Computed values

[PBEsol] TiCd6O8 (space group Fm-3m, cubic), under 2 GPa (remark: doubtful: the gap is so narrow that the bands may be inverted): orientationally averaged effective hole mass (harmonic average) = 0.841 mₑ
[SevenNet-0 (machine-learned potential)] Al4NiCuMo10 (space group I-42m, tetragonal): bulk modulus K = 213 GPa
[WC] B2 CoSi, +0.8% uniaxial strain parallel to [001]: total magnetic moment per atom = 0.25 μB per atom
[r²SCAN] ZnO2 (space group Pa-3), +3% uniaxial strain along [111]: calculated energy gap = 2.65 eV; vs expt.: ZnO2 (Pa-3): band gap = 4.5 eV (nanostructure, optical measurement)
[LDA] CTe2 (space group Pbcn, orthorhombic): orientationally averaged effective hole mass (harmonic average) = 0.479 mₑ
[HSE06+SOC] NdSBr (space group P4/nmm, tetragonal): maximum local spin moment = 2.807 μB, largest orbital moment magnitude on any atom = 2.482 μB
[PBEsol] GaCrV2O6 (space group R3, rhombohedral): DOS within ~0.2 eV of EF = 0.518 states/eV per atom, degree of spin polarisation around EF = 100 %, maximum local spin moment = 2.353 μB
[r²SCAN] Ba3SiS (space group Imma, orthorhombic): volume per atom = 40.6 Å^3/atom